Calculated properties

[HSE06] calcium tin bismuth oxide Ca₂SnBiO₆ [R3], neutral interstitial hydrogen, supercell size: 30 atoms, reference: pure elements (remark: doubtful: it includes the strain energy of another functional's geometry): ΔEf = 0.87 eV
[r²SCAN+rVV10] ZrHf₂CN₂ [C2/m], oxygen-on-nitrogen substitution, 1 of 10 replaced: substitution energy E_sub = -1.40 eV
[optB86b-vdW] anticotunnite Mg₂Si: mean density of states in a window of roughly ±0.4 eV centred on EF = 0.214 states/eV per atom
[r²SCAN+D3(BJ)-ATM] tetragonal V₂ZnO₄ (remark: not the ground state): mean density of states in a window of roughly ±0.4 eV centred on EF = 0.508 states/eV per atom, near-EF spin polarization = 99.66 %, largest local magnetic moment (spin contribution) = 1.638 μB [lab value: ordered moment = 0.65 μB (for V, 1.8 K, neutron powder diffraction)]